Computed values

We ran r²SCAN on K$_2$TaNbS$_6$ [R3m] (external pressure of 4 GPa) and found that its unit cell dimension a is 6.767 Å, its c-axis lattice parameter is 16.83 Å, its volumetric mass density is 4.064 g/cm^3, its mean nearest-neighbour (NN) spacing is 2.481 Å and its average distance from the S site to its 2 nearest neighbors is 2.429 Å.
When ReSSe [P3m1] is calculated with PBE+D3(BJ), the C$_{33}$ is 70.16 GPa and the C$_{44}$ is 22.15 GPa.
When δ-MoN [P63mc] is calculated with revTPSS, the density of states N(E) averaged over approximately E$_F$ ± 0.4 eV is 0.380 states/eV per atom.
When Lu2Pb2O7 [C2/m] is calculated with GGA-PBEsol, the average distance from the Pb site to its 4 nearest neighbors is 2.074 Å.
When TlBiSe2 [R-3m] (-1.2% biaxial strain in the (0001) plane) is calculated with PET-OMAD-S (machine-learned potential), the energy difference ΔE with respect to the unstrained lattice is 1.458 meV per atom and the mean biaxial stress (tension positive) is -0.650 GPa.
When FeCoPtNi [Pmmm] (+3.6% shear, axes [001] and [010]) is calculated with EAM (force field), the energy difference ΔE with respect to the unstrained lattice is 4.135 meV per atom and the shearing stress (τ) is 3.152 GPa.
When germanium monosulfide [R3m] (uniaxial strain ε = -1% along [0001]) is calculated with GGA-PBE, the calculated E$_g$ (direct) is 0.493 eV. In experiments on unstrained GeS (Pnma), the smallest direct gap is 1.59 eV (single crystal, 295 K, photoreflectance).
When B$_3$PAsSb [P3m1] is calculated with PBEsol+D3(BJ), the harmonic mean of the directional hole effective masses is 0.268 mₑ.
When 2H-TaS2 [P63/mmc] is calculated with optB88-vdW, the mean atomic volume is 19.6 Å³ per atom. In the lab, it shows a volume of 19.18 Å³/atom (diffraction).
When SnSi6C7 [R3m] is calculated with PET-OMat-S (machine-learned potential), the C$_{44}$ is 121.7 GPa, the Poisson's ratio ν$_H$ in the Hill approximation is 0.184, the Vickers hardness H$_V$ from an empirical formula is 22.50 GPa, the longitudinal acoustic velocity (polycrystalline average) is 9.926 km s⁻¹, the polycrystalline transverse sound velocity is 6.176 km s⁻¹ and the Θ$_D$ (elastic) is 903.8 K.
When SnReSe4 [P-3m1] (at 2 GPa) is calculated with rev-vdW-DF2, the net magnetic moment μ is 0.15 Bohr magnetons per atom.
When Sn$_3$Ge$_3$SeS$_2$Te$_3$ [Cm] is calculated with LDA, the calculated band gap is 0.47 eV.
We ran PET-OMat-S (machine-learned potential) on CuSn4P3 [P-6m2] (at 1 GPa) and found that its mean atomic volume is 21.7 Å³ per atom.
When Nb2Se3Te [P3m1] is calculated with rSCAN (remark: doubtful: it includes the strain energy of another functional's geometry), the enthalpy of formation is -0.84 eV atom⁻¹.
When kagome iron germanide (magnetic ordering: ferromagnetic) is calculated with GGA-PBE, the net magnetic moment μ is 0.66 Bohr magnetons per atom. In experiments on FeGe (cubic B20, P213), the saturation moment per atom is 0.5 μB.
We ran LDA on Co3NiSi8 [I4/mmm] (+2% biaxial strain in the (001) plane) and found that its calculated band gap is 0.00 eV.